Computed values

formula & symmetry & system & functional & remark & volume [Å³ per atom] & observed \\
\hline
C13H11Br2N2Sb & Cm & - & GGA-PBEsol & - & 13.2 & volume = 12.23 Å³/atom (120 K, diffraction) \\
rhombohedral copper indium diselenide & R3m, no. 160 & - & r2SCAN meta-GGA & - & 24.6 & CuInSe2 (I-42d): volume = 24.30 Å³/atom (293 K, diffraction) \\
trigonal Sc$_{2}$CuAl$_{3}$ & P3m1, no. 156 & - & GGA-PBEsol & - & 17.3 & - \\
Lu3ScO6 & R-3 & - & SevenNet-0 (machine-learned potential) & - & 13.5 & - \\
orthorhombic C$_{2}$H$_{6}$IBi & Pbca, no. 61 & - & PET-OMAD-S+D3(BJ) (machine-learned potential) & - & 13.3 & - \\
hexagonal CePt$_{2}$Zn$_{3}$ & P6/mmm, no. 191 & (0001) biaxial strain, ε = -3% & MACE-MPA-0 (machine-learned potential) & - & 17.2 & - \\
trigonal sodium chromium disulfide & P-3m1, no. 164 & - & r2SCAN-L & - & 17.7 & NaCrS2 (R-3m): volume = 17.67 Å³/atom (4 K, diffraction) \\
trigonal In$_{2}$Al$_{4}$P$_{5}$Sb & P3m1, no. 156 & (10-10) biaxial strain, ε = +1% & PET-MAD-S 1.6 (machine-learned potential) & - & 23.9 & - \\
orthorhombic Sr$_{3}$SiH$_{2}$ & Cmcm, no. 63 & - & GGA-PBEsol & - & 24.4 & - \\
hexagonal diamond silicon & - & - & DFT-LDA & - & 19.6 & Si (Fd-3m): volume = 20.02 Å³/atom (298 K, diffraction) \\
tetragonal cesium tetrachloromanganate(II) & I4/mmm, no. 139 & - & HISS & not the ground state & 32.1 & - \\
urea phase IV (CH$_{4}$N$_{2}$O) & - & at 0.5 GPa & rVV10 & - & 8.0 & - \\
tetragonal HgCoC$_{4}$N$_{4}$Se$_{4}$ & I-4, no. 82 & (001) biaxial strain, ε = +1.6% & HSE06 hybrid DFT & - & 24.9 & unstrained HgCoC4N4Se4 (I-4): volume = 21.00 Å³/atom (213 K, diffraction) \\
trigonal hafnium oxide & P3$_{1}$21, no. 152 & - & GGA-PBEsol & - & 24.2 & HfO2 (P21/c): volume = 11.53 Å³/atom (diffraction) \\
orthorhombic CrZrTaC$_{3}$ & Imm2, no. 44 & - & r2SCAN meta-GGA & - & 11.3 & - \\
tetragonal Ga$_{2}$AsBi & I-42d, no. 122 & at 4.5 GPa & SOGGA11-X & doubtful: the k-mesh, or the interpolation on it, may be too coarse & 25.3 & - \\
triclinic C$_{20}$H$_{18}$F$_{2}$N$_{2}$O$_{4}$ & P-1, no. 2 & at 1 GPa & r2SCAN+D3(BJ) & doubtful: the cell isn't fully relaxed & 8.2 & - \\
monoclinic AlNi & C2/m, no. 12 & (001) biaxial strain, ε = +1.5% & MACE-MPA-0 (machine-learned potential) & - & 13.3 & unstrained AlNi (Pm-3m): volume = 11.96 Å³/atom (diffraction) \\
CSi4 & Imm2 & +1.5% biaxial strain in the (001) plane & GGA-PBEsol & - & 15.7 & - \\
tetragonal V$_{3}$Se & I-42m, no. 121 & +1.5% uniaxial deformation along [001] & HSE06 hybrid DFT & - & 13.3 & - \\
trigonal germanium diselenide & P3$_{1}$21, no. 152 & - & r2SCAN meta-GGA & - & 27.4 & - \\
rhombohedral CB$_{4}$Cl$_{6}$O & R3m, no. 160 & at 0.5 GPa & r2SCAN+D3(BJ) & - & 20.4 & CB4Cl6O (R3m) at ambient pressure: volume = 22.69 Å³/atom (292 K, diffraction) \\
C10H4N4S4 & P21/c & - & r2SCAN+D3(BJ) & - & 12.8 & volume = 13.06 Å³/atom (291 K, diffraction) \\
tetragonal Ag$_{6}$CdGa & P4/mmm, no. 123 & - & DFT-LDA & - & 16.3 & - \\